Calculated properties

Crystal  Symmetry  Case  Functional  Result  observed
CuRh2Se4  I41/amd  -  PBEsol  unit cell dimension a 7.231 angstrom; lattice parameter c 10.23 angstrom  -
trigonal W2Se3Te  No. 164  -  rev-vdW-DF2  unit cell dimension a 3.359 angstrom; lattice parameter c 26.72 angstrom  -
rhombohedral SiGe  No. 166  -  PBEsol  unit cell dimension a 3.932 angstrom; lattice parameter c 38.47 angstrom  -
tetragonal Mg2SnCdSe4  No. 123  substitutional In impurity at the Cd site, substituted fraction x = 1/4  PBEsol  unit cell dimension a 4.009 angstrom; lattice parameter c 11.30 angstrom; avg. dopant–NN distance (6 neighbors) 2.830 angstrom; per-atom volume change ΔV/V_0 0.541 %  -
SnGeSiN4  Cc  -  PBEsol  unit cell dimension a 6.890 angstrom; length of lattice vector b 9.929 angstrom; lattice parameter c 5.954 angstrom  -
trigonal Mo2SSe2Te  No. 156  substitutional Br impurity at the Te site, (0001)-oriented, in-plane biaxial strain of +1.5%, 1 of 4 sites doped  PBE+D3(BJ)  unit cell dimension a 3.348 angstrom; lattice parameter c 12.69 angstrom; avg. dopant–NN distance (3 neighbors) 2.621 angstrom; per-atom volume change ΔV/V_0 -0.152 %  -
triclinic NaLiAu2I2Br4  No. 1  -  r²SCAN  unit cell dimension a 6.789 angstrom; length of lattice vector b 7.298 angstrom; lattice parameter c 7.696 angstrom  -
triclinic MnZnAl4Te8  No. 1  -  PBEsol  unit cell dimension a 5.890 angstrom; length of lattice vector b 7.348 angstrom; lattice parameter c 11.11 angstrom  -
hexagonal Mn3Ni3AsP2  No. 174  substitutional Bi impurity at the P site (next to 6 Mn and 3 Ni), Bi doping level: 25%  PBEsol  unit cell dimension a 6.037 angstrom; lattice parameter c 3.503 angstrom; avg. dopant–NN distance (9 neighbors) 2.617 angstrom; per-atom volume change ΔV/V_0 7.770 %  -
L12 Cu3Pt  -  -  PBEsol  unit cell dimension a 3.661 angstrom; ρ_calc 13.05 g/cm3; mean nearest-neighbour (NN) spacing 2.589 angstrom; minimum atomic pair distance r_min 2.589 angstrom  a = 3.682 Å (ordered Cu3Au type)
trigonal GeSi2  No. 156  substitutional Sb impurity at the Ge site (site 1 of 4), substituted fraction x = 1/12  LDA  unit cell dimension a 3.882 angstrom; lattice parameter c 19.06 angstrom; avg. dopant–NN distance (4 neighbors) 2.564 angstrom; per-atom volume change ΔV/V_0 1.154 %  -
orthorhombic SnO2  No. 65  substitutional P impurity at the O site (site 2 of 2), 12.5% P-doped, under -2.4% (110) epitaxial strain  PBE  unit cell dimension a 6.689 angstrom; length of lattice vector b 7.959 angstrom; lattice parameter c 3.165 angstrom; avg. dopant–NN distance (3 neighbors) 2.273 angstrom; per-atom volume change ΔV/V_0 14.42 %  -
beta-Mn2V2O7  -  -  PBE  unit cell dimension a 6.414 angstrom; length of lattice vector b 8.762 angstrom; lattice parameter c 5.061 angstrom; ∠(a, c) of the conventional cell 102.3 °  a = 6.71, b = 8.726, c = 4.97 Å (on the paper's own axes)
monoclinic Cd5ZnS5Se  No. 3  substitutional Cl impurity at the S site (site 2 of 3), substituted fraction x = 1/10  PBEsol  unit cell dimension a 5.810 angstrom; length of lattice vector b 5.811 angstrom; lattice parameter c 9.253 angstrom; avg. dopant–NN distance (4 neighbors) 2.727 angstrom; per-atom volume change ΔV/V_0 2.449 %  -
rhombohedral GaAlO3  No. 155  substitutional F impurity at the O site (site 1 of 2), substituted fraction x = 1/24  PBEsol  unit cell dimension a 4.935 angstrom; lattice parameter c 13.30 angstrom; avg. dopant–NN distance (4 neighbors) 2.092 angstrom; per-atom volume change ΔV/V_0 2.212 %  -
tetragonal Ta2Mo2CN  No. 119  substitutional Sb impurity at the Mo site, substituted fraction x = 1/10  PBEsol  unit cell dimension a 4.378 angstrom; lattice parameter c 8.001 angstrom; avg. dopant–NN distance (3 neighbors) 2.374 angstrom; per-atom volume change ΔV/V_0 1.750 %  -
vacancy-ordered double perovskite Cs2HfI6  -  -  PBE  unit cell dimension a 12.00 angstrom  a = 11.609 Å (diffraction)
γ-InSe  R3m  -  r²SCAN+D3(BJ)  unit cell dimension a 4.023 angstrom; lattice parameter c 25.31 angstrom; ρ_calc 5.441 g/cm3; mean nearest-neighbour (NN) spacing 2.645 angstrom; mean interlayer distance 8.438 angstrom  a = 4.001 Å (γ, single crystal), density = 5.53 g/cm³ (rhombohedral)
monoclinic GaAlAs2  No. 8  -0.8% (100) biaxial strain ({0001} of the parent hexagonal lattice)  PBEsol  unit cell dimension a 14.93 angstrom; length of lattice vector b 3.983 angstrom; lattice parameter c 6.884 angstrom  -
rhombohedral InAl2GaO6  No. 146  substitutional Si impurity at the Al site (site 1 of 2), Si doping level: 12.5%  PBE  unit cell dimension a 5.085 angstrom; lattice parameter c 13.42 angstrom; avg. dopant–NN distance (6 neighbors) 1.855 angstrom; per-atom volume change ΔV/V_0 0.208 %  -
tetragonal BaSrHf2O6  No. 121  -  PBEsol  unit cell dimension a 5.790 angstrom; lattice parameter c 8.296 angstrom; ρ_calc 8.095 g/cm3; mean nearest-neighbour (NN) spacing 2.199 angstrom; mean Hf–neighbor distance (6 nearest neighbors) 2.073 angstrom  -
trigonal Si2CGe  No. 156  -  PBEsol  unit cell dimension a 3.418 angstrom; lattice parameter c 11.90 angstrom; ρ_calc 3.886 g/cm3; mean nearest-neighbour (NN) spacing 2.061 angstrom; minimum atomic pair distance r_min 1.898 angstrom  -
monoclinic Ga2Se3  -  -  PBEsol  unit cell dimension a 6.663 angstrom; length of lattice vector b 11.66 angstrom; lattice parameter c 6.654 angstrom; ρ_calc 5.111 g/cm3; mean nearest-neighbour (NN) spacing 2.400 angstrom; ∠(a, c) of the conventional cell 108.9 °  a = 6.661, b = 11.652, c = 6.649 Å (X-ray powder diffraction, on the paper's own axes)
Pb2ZrTiO6  Amm2  -  PBEsol  unit cell dimension a 4.013 angstrom; length of lattice vector b 7.999 angstrom; lattice parameter c 8.373 angstrom; ρ_calc 8.026 g/cm3; mean nearest-neighbour (NN) spacing 2.035 angstrom; mean Pb–neighbor distance (8 nearest neighbors) 2.695 angstrom  -
C15 ScIr2  No. 227  -  PBE  unit cell dimension a 7.406 angstrom  a = 7.348 Å (C15)
trigonal Ag2AuSn  No. 156  substitutional Cd impurity at the Ag site (next to 9 Ag and 3 Sn), Cd doping level: 25%  PBEsol  unit cell dimension a 3.043 angstrom; lattice parameter c 9.713 angstrom; avg. dopant–NN distance (12 neighbors) 3.113 angstrom; per-atom volume change ΔV/V_0 3.495 %  -
tetragonal TaMoCuAl5  No. 123  substitutional Sn impurity at the Al site (next to 6 Al, 2 Cu, 2 Mo and 2 Ta), substituted fraction x = 1/20  PBEsol  unit cell dimension a 3.798 angstrom; lattice parameter c 8.368 angstrom; avg. dopant–NN distance (12 neighbors) 2.846 angstrom; per-atom volume change ΔV/V_0 1.166 %  -
monoclinic Ni3Al4  No. 12  -  PBE  unit cell dimension a 11.45 angstrom; length of lattice vector b 3.884 angstrom; lattice parameter c 4.786 angstrom; ρ_calc 4.650 g/cm3; mean nearest-neighbour (NN) spacing 2.416 angstrom; ∠(a, c) of the conventional cell 107.6 °  -
CdHgZnS3  Cm  As substituting for S (next to 3 Cd and 1 Hg), 1 in 18  r²SCAN  unit cell dimension a 13.38 angstrom; length of lattice vector b 4.000 angstrom; lattice parameter c 11.70 angstrom; avg. dopant–NN distance (4 neighbors) 2.560 angstrom; per-atom volume change ΔV/V_0 0.545 %  -
orthorhombic ZrO2  No. 68  (110) biaxial strain, ε_∥ = +1.5%  PBE  unit cell dimension a 5.089 angstrom; length of lattice vector b 5.200 angstrom; lattice parameter c 5.359 angstrom  -
rhombohedral In7As2Sb5  No. 160  -  PBE  unit cell dimension a 4.606 angstrom; lattice parameter c 78.93 angstrom  -
trigonal NbSiC2  No. 156  substitutional Bi impurity at the Si site (site 2 of 3), Bi doping level: 11.1%  PBE  unit cell dimension a 3.252 angstrom; lattice parameter c 16.77 angstrom; avg. dopant–NN distance (4 neighbors) 2.357 angstrom; per-atom volume change ΔV/V_0 3.700 %  -